Calculated properties

We ran PBEsol on O(N) (site 6 of 8) in GeSi₅N₈ in Pm (substitution level 1/16) and found that its energy of substitution is 0.88 eV. Measurements on GaAl2N3 (alloy, P63mc) find a band gap of 4.87 eV (film, optical transmittance and reflectance). When the GaAl₂N₃ (112̄0) surface in P3m1 (4.7-Å-thick slab) is calculated with PBE+D3, the computed minimum direct band gap is 1.625 eV. When TiNb₂MoN₄ in P6̄m2 is calculated with PBEsol, the DOS within ~0.4 eV of E_F is 0.455 states/eV per atom. We ran r2SCAN on the In₂Ga₂AlP₅ (112̄0) surface in R3m (7.9-Å-thick slab) and found that its IP is 5.62 eV. When the Cd₂PCl (112̄0) surface in R3m (6.5-Å-thick slab) is calculated with r²SCAN+D4, the surface energy is 0.36 J/m^2. We ran rSCAN on a 2D form of AlB₃N₄ and found that its E_vac − E_CBM is 1.27 eV. When a 2D form of MoReS₄ in C2/m (2 layers thick) is calculated with LDA, the DOS within ~0.2 eV of E_F is 0.423 states/eV per atom. When the (010) surface of InScAl2O6 in P21/c (7.7 Å film) is calculated with HSE06, the E_vac − E_CBM is 3.40 eV. When O substituting for N in TaWN2 in P-6m2 (1 in 18) is calculated with r2SCAN, the energy of substitution is -0.30 eV. When the (010) surface of ThTi2O6 in C2/m (7.6 Å film) is calculated with PBEsol, the E_vac − E_CBM is 3.33 eV. Experimentally, LiNbO3 (R3c) has an electron affinity of 1.5 eV. When the (11-20) surface of ferroelectric LiNbO3 in R3c (10.4 Å film) is calculated with HSE06@PBE, the E_vac − E_CBM is 2.84 eV. We ran HSE06@PBE on the (010) surface of AlB2N3 in Cm (5.3 Å film) and found that its computed minimum direct band gap is 3.744 eV. We ran HSE06@PBE on a (110) surface slab of indium(III) phosphide (t ≈ 13 Å, outermost P atoms replaced with N) and found that its E_vac − E_CBM is 5.09 eV. When a neutral P vacancy in In2GaPAs2 in P3m1 (24-atom cell) is calculated with LDA (remark: doubtful), the cell spin magnetic moment is 0.187 μ_B and the max. atomic spin moment m_s is 0.034 μ_B. When the CoMoGe₂ (100) surface in P2₁ (14.5-Å-thick slab) is calculated with PBE (remark: doubtful: it includes the strain energy of another functional's geometry), the surface energy is 1.41 J/m^2. When Co₂ZrSi₂ in I4/mmm is calculated with r2SCAN, the DOS within ~0.2 eV of E_F is 0.433 states/eV per atom. As measured, CuGaSe2 (I-42d) has an electron affinity of 4 eV. When the chalcopyrite copper gallium selenide (110) surface in I4̄2d (5.9-Å-thick slab) is calculated with PBEsol, the E_vac − E_CBM is 4.76 eV. We ran PBE+D3(BJ) on LaYGeI2 in R3m and found that its bulk modulus K is 26 GPa. We ran PBE on P(B) in tetragonal tungsten monoboride (with 25% phosphorus) and found that its DOS within ~0.4 eV of E_F is 0.437 states/eV per atom. When a neutral As-on-P antisite (site 1 of 2) in Ga2Al5P2As5 in Cm (42-atom cell) is calculated with PBE, the average outward movement of the atoms coordinating the defect site is 0.066 Å and the maximum atomic displacement in the host lattice is 0.067 Å. In experiments on GaS (P63/mmc), the ionisation energy is 6.5 eV (ultraviolet photoemission in ultrahigh vacuum). When a 2D form of gallium monosulfide in R3̄m (4 layers thick) is calculated with HSE06@PBE, the IP is 6.15 eV. We ran PBEsol on the (10-10) surface of Rb2LiRhCl6 in P-3m1 (6.0 Å film) and found that its IP is 5.16 eV. We ran PET-OMat-S (machine-learned potential) on Cs₄PBr in R3̄m and found that its volume per atom is 54.4 A^3/atom. We ran PBE on Si₅C₄Ge in P1 and found that its DOS within ~0.4 eV of E_F is 0.110 states/eV per atom. When the theta-aluminium oxide (110) surface (8.6-Å-thick slab) is calculated with PBE, the IP is 6.42 eV. We ran PBEsol on Co₇Cu₃ in Amm2 and found that its lattice parameter a is 4.010 Å, its unit-cell edge length b is 2.454 Å and its c-axis lattice parameter is 21.64 Å. When NbMo₃S₈ in Pmm2 is calculated with r²SCAN+D3(BJ), the DOS within ~0.4 eV of E_F is 0.223 states/eV per atom. We ran PBEsol on PdNiGeSi in Pmc2₁ (remark: doubtful: it includes the strain energy of another functional's geometry) and found that its formation enthalpy is -0.49 eV per atom. When Pb(Al) in In₂AlSb₃ in P3m1 (substitution level 1/4) is calculated with PET-OMat-S (machine-learned potential), the energy of substitution is 0.58 eV. When a 2D form of boron monophosphide in P6₃/mmc (2 layers thick) is calculated with PBE, the IP is 5.48 eV. When Cd(Al) in GaAlP₂ in P4̄m2 (substitution level 1/8) is calculated with PBE (remark: doubtful), the energy of substitution is 1.96 eV. When KScO2 in R-3m is calculated with LDA (remark: doubtful: it includes the strain energy of another functional's geometry), the formation enthalpy is -3.13 eV per atom.